Computed values

When Au1 Bi1 Sn2 [C2/m] is calculated with DFT (r2SCAN), the near-Fermi-level density of states (DOS, window half-width ≈ 0.4 eV) is 0.488 states/eV per atom and the highest Γ-point phonon frequency of the simulation cell is 119.0 cm^-1.

We ran DFT (r2SCAN) on Ca1 Cu2 Pb2 Sc1 [P-3m1] and found that its near-Fermi-level density of states (DOS, window half-width ≈ 0.2 eV) is 0.413 states/eV per atom.

When Sc2InGaN4 [P4mm] is calculated with DFT (r2SCAN), the volume per atom is 11 Å^3/atom.

We ran HSE12s on Ti6PtAl [Pm-3] and found that its lowest Γ-point phonon frequency excluding acoustic modes (imaginary reported as negative) is 125.2 cm^-1.

We ran hybrid DFT (HSE06) on Ga2 S1 Sn1 [I-42d] and found that its ρ_calc is 4.787 g/cm^3, its mean nearest-neighbor separation is 2.506 Å, its unit-cell edge length a is 5.839 Å, its lattice constant c is 11.81 Å and its average bond length from S to its 4 closest atoms is 2.471 Å.

When Ge2 Si4 Ta1 Ti2 [C222] is calculated with DFT-PBEsol, the Debye temperature Θ_D from the average sound velocity is 591.8 K.

We ran DFT (LDA) on Ba1 O6 Pd2 Ra1 [P3m1] (remark: doubtful) and found that its hole effective mass (harmonic mean over directions) is 2.060 mₑ.

When Pt1 S6 Se2 Sn3 [P3m1] (+2.4% axial strain in the [11-20] direction) is calculated with HSE06+D3(BJ), the calculated E_g is 0.8 eV.

We ran DFT (r2SCAN) on RbKPtF6 [P312] and found that its calculated E_g^dir is 3.361 eV.

When O4 V1 Y1 [I41/amd] is calculated with PET-OMAD-S (machine-learned potential), the mean phonon thermal conductivity κ_ph at a temperature of 300 K is 8.163 W/(m·K), the κ_lat ⊥ c at 300 K is 6.634 W/(m·K), the κ_L along the c axis at 300 K is 11.22 W/(m·K) and the direction-averaged lattice contribution to the thermal conductivity at 300 K with every element isotopically pure is 8.174 W/(m·K). Measurements on it find a thermal conductivity of 8.9 W/(m K) (in the basal plane, 295 K, quasi-one-dimensional flash method) and a thermal conductivity of 9.5 W/(m K) (single crystal, along c, undoped, approximate literature average).

When Ge4 Mo1 Ti1 [Cmmm] is calculated with HISS, the near-Fermi-level density of states (DOS, window half-width ≈ 0.2 eV) is 0.303 states/eV per atom.

We ran DFT-PBEsol on Cl4 Cu1 In3 [I-42m] and found that its ρ_calc is 3.363 g/cm^3, its mean nearest-neighbor separation is 2.560 Å, its unit-cell edge length a is 6.563 Å, its lattice constant c is 12.61 Å and its average distance from the In site to its 4 nearest neighbors is 3.018 Å.

When Nb2 Se6 Sr1 [C2/m] is calculated with hybrid DFT (HSE06), the calculated E_g^dir is 1.218 eV.

We ran hybrid DFT (HSE06) on As4 Co1 Ni1 W2 [P-3m1] and found that its ΔE_f is -0.1 eV per atom.

When Co2 Ni1 Sn2 [P3m1] is calculated with PET-OMat-S (machine-learned potential), the G_H is 52.70 GPa, the isotropic Young's modulus in the Voigt–Reuss–Hill (VRH) scheme is 138.9 GPa, the stiffness matrix element C11 is 202.8 GPa, the stiffness matrix element C12 is 113.9 GPa, the stiffness matrix element C13 is 62.29 GPa and the stiffness matrix element C33 is 258.2 GPa.

We ran DFT-PBEsol on Cr3 Si1 [Fm-3m] (-1.6% axial strain in the [001] direction) and found that its lowest Γ-point phonon frequency excluding acoustic modes (imaginary reported as negative) is 185.1 cm^-1.

We ran PBEsol+DMFT on Co1 Fe2 Ni1 Pt2 [P4mm] and found that its largest local d moment surviving at long times in the paramagnet is 2.624 Bohr magnetons and its highest instantaneous on-site magnetic moment of the d electrons is 2.842 Bohr magnetons.

When Ta3Mo2 [I4/mmm] is calculated with DFT-PBEsol (remark: without LO-TO splitting), the maximum zone-center phonon frequency (no LO-TO splitting) is 234 cm^-1.

When Au1 Ga1 Mg2 Se4 [I-42m] (at p = 2 GPa) is calculated with r2SCAN+D3(BJ), the volume per atom is 24 Å^3/atom.

When As4 Ba3 Na4 Sr1 [P-43m] is calculated with DFT-PBEsol, the signed birefringence (n_ε − n_ω) is 0.000.

We ran PET-OMAD-S+D3(BJ) (machine-learned potential) on AlPS2Se2 [C2] (remark: doubtful: it relaxed to a cell whose proportions differ from the given one's by over 8%) and found that its B_0 is 26 GPa.

When Cs2 F4 O1 S1 Te1 [Cm] is calculated with WC, the calculated E_g is 2.1 eV.

When GaAl2BN4 [I-42m] (-2% biaxial strain in the (001) plane) is calculated with DFT (r2SCAN), the volume per atom is 9 Å^3/atom.

We ran rev-vdW-DF2 on ordered Hf1.5Ti0.5Pb [Fmm2] and found that its volume per atom is 23 Å^3/atom.

When S2 Sb2 Te1 [R-3m] is calculated with rev-vdW-DF2, the calculated E_g is 0.7 eV.

We ran DFT-PBEsol on ordered PbSe0.8Te0.2 [C2/m] (+0.75% axial strain in the [001] direction) and found that its calculated E_g^dir is 0.286 eV.

When Pb3ZnSn2S6 [C2/m] is calculated with SevenNet-l3i5 (machine-learned potential) (remark: without LO-TO splitting), the maximum zone-center phonon frequency (no LO-TO splitting) is 313 cm^-1.

When HfTe3 [P21/m] is calculated with r2SCAN+D3(BJ), the ΔE_f is -0.7 eV per atom.

We ran DFT-PBEsol on Ag2 In2 S3 Te1 [C2] and found that its volume per atom is 26 Å^3/atom.

When rutile SnO2 [P42/mnm] (at 4.5 GPa) is calculated with DFT (r2SCAN), the volume per atom is 12 Å^3/atom. Experimentally, SnO2 (P42/mnm) at ambient pressure has a volume of 11.91 Å³/atom (diffraction).

When WZnAl2 [I-4m2] (-1% biaxial strain in the (001) plane) is calculated with hybrid DFT (HSE06), the volume per atom is 14 Å^3/atom.

When Ag4 Al2 Sc1 Ti1 [P4/mmm] is calculated with DFT (LDA), the volume per atom is 16 Å^3/atom.